Simulation summary

Calculations on a (11-20) slab of rhombohedral ordered GaP0.5As0.25Sb0.25 [R3m] (film thickness 8.1 Å) with PBE+D3 yield a computed band gap of 1.06 eV.
With PBE0@PBE, we obtain for monoclinic HfO2 [P21/c] a computed band gap of 6.56 eV. As measured, it has a band gap of 5.8 eV (monoclinic).
Calculations on a (100) slab of t-zirconium dioxide (film thickness 9.0 Å) with LDA yield a computed band gap of 2.99 eV. In the lab, bulk ZrO2 (tetragonal, P42/nmc) shows a band gap of 5.8 eV.
Calculations on rhombohedral ScInO3 [R32] with LDA yield a computed band gap of 2.80 eV.
Calculations on a (11-20) slab of ferroelectric LN [R3c] (film thickness 7.7 Å) with PBEsol yield a computed band gap of 2.87 eV. When bulk LiNbO3 (R3c) is measured, the band gap is 4.0 eV (approximate value).
Calculations on a (010) slab of orthorhombic ScTaPt2 [Amm2] (film thickness 4.4 Å) with PBEsol yield a computed band gap of 0.00 eV.
Calculations on a (110) slab of zinc-blende silicon carbide (4.6-Å-thick slab passivated with hydrogen) with HSE06@PBE yield a computed band gap of 3.72 eV. When bulk SiC (3C, F-43m) is measured, the band gap is 2.39 eV (298 K).
With HSE06@PBE, we obtain for wurtzite gallium(III) arsenide [P6_3mc] a computed band gap of 1.12 eV. Experimentally, GaAs (phase not stated) has a band gap of 1.42 eV (approximate, undoped).
With HSE03, we obtain for a (0001) film of Li3Bi (about 8 Å thick, with Na for the outermost Li) a computed band gap of 0.35 eV.
With BLYP, we obtain for Ti4Ge2Ni3Si3 [C2] a computed band gap of 0.00 eV.
With r2SCAN+D3(BJ), we obtain for a freestanding sheet of epsilon-gallium(II) selenide (3L) a computed band gap of 1.71 eV. Experimentally, GaSe (trilayer, P-6m2) has a band gap of 2.3 eV (few layers, film, 3 layers, scanning tunnelling spectroscopy).
With r2SCAN, we obtain for a (001) slab of cubic MoSi [P2_13] (film thickness 4.8 Å) a computed band gap of 0.00 eV.
Calculations on a (110) slab of cubic magnesium telluride (MgTe) [F-43m] (film thickness 9.2 Å) with r2SCAN yield a computed band gap of 3.22 eV. Measurements on bulk MgTe (F-43m) find a band gap of 3.6 eV.
Calculations on orthorhombic ordered Hg0.4Zn0.6S0.8Se0.2 [Imm2] with HSE06 yield a computed band gap of 1.56 eV.
With r2SCAN+D3(BJ), we obtain for monoclinic ordered Hf1.5Zr0.5CSi [Pm] a computed band gap of 0.00 eV.
With revPBE, we obtain for a (100) slab of orthorhombic ordered Hf0.25Ti0.75 [Imm2] (film thickness 6.0 Å) a computed band gap of 0.00 eV.
Calculations on a (110) slab of cubic Na2PtH6 [Fm-3m] (film thickness 5.1 Å) with PBEsol yield a computed band gap of 4.02 eV.
Calculations on a (11-20) slab of rhombohedral Ru2N [R-3m] (film thickness 6.8 Å) with WC yield a computed band gap of 0.00 eV.
Calculations on a (100) slab of monoclinic Sc2GaAl3N6 [C2/m] (film thickness 13.6 Å) with HSE03 yield a computed band gap of 1.53 eV.
Calculations on orthorhombic Hf3WO8 [Cmmm] with PBE yield a computed band gap of 0.00 eV.
Calculations on the (001) surface of Li4NH [I41/a] (4.9 Å film) with HSE06@PBE yield a computed band gap of 2.04 eV.
Calculations on monoclinic ordered W0.4Mo0.6 [C2/m] with PBEsol yield a computed band gap of 0.00 eV.
With PBE, we obtain for a (11-20) slab of rhombohedral ordered Zn0.5Hg0.5Te [R3m] (film thickness 11.3 Å) a computed band gap of 0.81 eV.
Calculations on a (010) slab of monoclinic KSb2 [C2/m] (film thickness 6.3 Å) with HSE06@PBE yield a computed band gap of 0.15 eV.